Calculated properties

We ran r2SCAN meta-GGA on YPt₇Sb₂ (I4/mmm) and found that its atomic volume is 18.5 A^3/atom.
We ran r2SCAN meta-GGA on DyPd₂Ga (Pnma) and found that its atomic volume is 18.1 A^3/atom.
We ran r²SCAN+U on KTl2VF6 (P21/c) and found that its atomic volume is 17.6 A^3/atom.
When AgCu₈Se₆ (R3̄) is calculated with r2SCAN meta-GGA, the atomic volume is 18.5 A^3/atom.
When Cu2ScAlO4 (P-3m1) is calculated with r2SCAN meta-GGA, the atomic volume is 11.3 A^3/atom.
We ran r²SCAN+rVV10 on RbUSeS (R3m) and found that its atomic volume is 30.0 A^3/atom.
We ran r2SCAN meta-GGA on MgTiFe₄ (F4̄3m) and found that its atomic volume is 13.6 A^3/atom.
When Cs8I5Br3 (R-3m) is calculated with r²SCAN+rVV10, the atomic volume is 52.9 A^3/atom.
We ran r²SCAN+rVV10 on SrLaAgS3 (Pnma) and found that its atomic volume is 24.6 A^3/atom.
We ran r2SCAN meta-GGA on Sr₂GdBiO₆ (P2₁/c) and found that its atomic volume is 15.1 A^3/atom.
When Ca₂NiPd₄As₃ (P4̄m2) is calculated with r2SCAN meta-GGA, the atomic volume is 18.4 A^3/atom.
We ran r2SCAN meta-GGA on Na₄P₄O₈N₄H₄·2H₂O (C2/c) and found that its atomic volume is 10.6 A^3/atom.
We ran r2SCAN meta-GGA on Ca2MgCu3Sn4 (P-4m2) and found that its atomic volume is 22.0 A^3/atom.
When Gd5CoSb2 (Pnma) is calculated with r²SCAN+rVV10, the atomic volume is 26.9 A^3/atom.
We ran r²SCAN+rVV10 on TlGeS₂ (Pnma) and found that its atomic volume is 25.4 A^3/atom. Experimentally, it has a volume of 25.56 Å³/atom (diffraction).
We ran r2SCAN meta-GGA on Y₂Zn₃Ga₂ (C2/m) and found that its atomic volume is 19.0 A^3/atom.
When Ba₂InAlTe₅ (Cmc2₁) is calculated with r²SCAN+rVV10, the atomic volume is 35.2 A^3/atom.
We ran r2SCAN meta-GGA on Pd5Pt2Al (Pbam) and found that its atomic volume is 14.8 A^3/atom.
We ran r2SCAN meta-GGA on SrCa₈Mg₄ (I4/mmm) and found that its atomic volume is 37.4 A^3/atom.
We ran r²SCAN+rVV10 on C₁₆H₁₂BClN₂ (P2₁) and found that its atomic volume is 9.6 A^3/atom.
When Hf5Al3 (P63/mcm) is calculated with r2SCAN meta-GGA, the atomic volume is 20.1 A^3/atom.
We ran r2SCAN meta-GGA on Hf2TaVGe2 (Immm) and found that its atomic volume is 17.2 A^3/atom.
When Li6CoOF6 (C2/m) is calculated with r²SCAN+U, the atomic volume is 8.4 A^3/atom.
When Cu₃AsO₄ (P4̄3m) is calculated with r2SCAN meta-GGA, the atomic volume is 12.0 A^3/atom.
When HfZr₂Ni₂Pd₂As₄ (Pm) is calculated with r2SCAN meta-GGA, the atomic volume is 17.1 A^3/atom.
We ran r2SCAN meta-GGA on K₂Na₃AuO₄ (C2/m) and found that its atomic volume is 16.5 A^3/atom.
When C₄H₁₀Cl₂GaN (P2₁/c) is calculated with r²SCAN+rVV10, the atomic volume is 10.8 A^3/atom.
We ran r²SCAN+U on RaNp(PO4)2 (C2/c) and found that its atomic volume is 13.6 A^3/atom.
When Rb₃Cu₂F₇ (I4/mmm) is calculated with r²SCAN+U, the atomic volume is 15.5 A^3/atom.
When MgCoP2O7 (C2) is calculated with r²SCAN+U, the atomic volume is 10.7 A^3/atom.
We ran r2SCAN meta-GGA on La₃Ru₂Cu (P4/mmm) and found that its atomic volume is 23.0 A^3/atom.
When LiIn₂GaI₄ (P2/m) is calculated with r²SCAN+rVV10, the atomic volume is 35.5 A^3/atom.